DFT results

Sr2InNbO6 [Fm-3m]
functional: HSE06@PBE
computed direct band gap: 5.707 eV

HfNbSi2 [Immm]
functional: PET-OMat-S (machine-learned potential)
frequency of the lowest Γ-point optical mode (negative values denote imaginary frequencies): 25.45 1/cm

C2PbSn [P3m1]
functional: PBEsol
E_form: 1.11 eV/atom

BrGe2P, sheet, in-plane εxx = εyy = +2%
functional: HSE03
computed Eg: 1.43 eV

IrNiSi4 [C2/m]
functional: PBE
average distance from the Ir site to its 8 nearest neighbors: 2.465 Å

α-quartz silicon(IV) oxide [P3_221]
functional: non-SCC DFTB (tight binding)
volume: 12.3 Å³/atom
experimental value: volume 12.55 Å³/atom (diffraction)

MnP-type CrP [Pnma]
functional: PET-OMat-S (machine-learned potential)
isotropic shear modulus μ (Hill approximation): 127.7 GPa
Young's modulus (Voigt–Reuss–Hill average): 303.4 GPa

Zr3Ti3Hg2 [R32], -1% biaxial strain in the (10-10) plane
functional: rSCAN
N(E) within ~0.2 eV of EF: 0.665 states/eV per atom

zirconium silicon telluride [P4/nmm]
functional: PBE+D3(BJ)
ρ: 6.594 g/cm3
mean distance to the closest neighbouring atom: 2.767 Å
length of lattice vector a: 3.690 Å
cell parameter along the c axis: 9.134 Å
average distance from the Si site to its 8 nearest neighbors: 2.704 Å
experimental value: density 6.309 g/cm³ (tetragonal, X-ray density from lattice parameters), a = 3.7, c = 9.51 Å

HfMoSe4 [P-6m2], at p = 6 GPa
functional: PBE
density of states at the Fermi level: 0.228 states/eV per atom

NaBiZr2O6 [Pmm2]
functional: PBEsol
E_form: -2.66 eV/atom

SrCuPt [Imma]
functional: SevenNet-0 (machine-learned potential)
remark: without LO-TO splitting
highest optical phonon frequency at Γ: 182 1/cm